Formula	Symmetry	System	Method	Remark	Heat of formation [eV/atom]	expt.
SnBiInTe₄	R3m	-	rev-vdW-DF2	-	-0.26	-
Cd₂Hg₂S₃Se	Pmm2	-	DFT-LDA	-	-0.44	-
In₅GaAl₂P₆Sb₂	Fmm2	-	PET-OMat-S (machine-learned potential)	-	-0.26	-
AuAgSn₂	P3̄m1	-	DFT (PBE)	doubtful: it includes the strain energy of another functional's geometry	-0.03	-
ordered Hf₀.₅Zr₀.₅	P6̄m2	-	AM05	-	0.00	-
NbPt2Al3	Pmc21	-	DFT (PBEsol)	doubtful: it includes the strain energy of another functional's geometry	-0.65	-
W₂MoS₃Se₃	Cm	nanosheet, 1 layer	PBE+D3(BJ)	-	-0.67	-
AlGa₅Se₃S₃	-	nanosheet	PET-OMAD-S (machine-learned potential)	-	-0.57	-
SrPd₅	P6/mmm	-	DFT (PBEsol)	-	-0.34	-
V₃Mn	Cmmm	-	SevenNet-0 (machine-learned potential)	doubtful: it relaxed to a cell whose proportions differ from the given one's by over 8%	-0.11	-
ordered Bi₂Se₀.₅S₂.₅	Pm	nanosheet, 1 layer	PET-OMAD-S+D3(BJ) (machine-learned potential)	-	-0.39	-
hexagonal LaBr3	P63/m	-	DFT (PBE)	doubtful: it includes the strain energy of another functional's geometry	-2.12	formation enthalpy = -2.343 eV/atom (298.15 K, quoted from Cordfunke and Konings' critical assessment)
Sr₄Hf₄Pb₄BiAs	P1	-	PW91	doubtful: it includes the strain energy of another functional's geometry	-0.36	-
ordered W₀.₈Mo₀.₂	Fmmm	-	PET-OMAD-S (machine-learned potential)	-	0.00	-
Si₂CGe	I4̄2d	-	r2SCAN meta-GGA	-	0.10	-
SnO2	P3221	-	MACE-MPA-0 (machine-learned potential)	-	-1.48	SnO2 (tetragonal, P42/mnm): formation enthalpy = -2.006 eV/atom (298 K)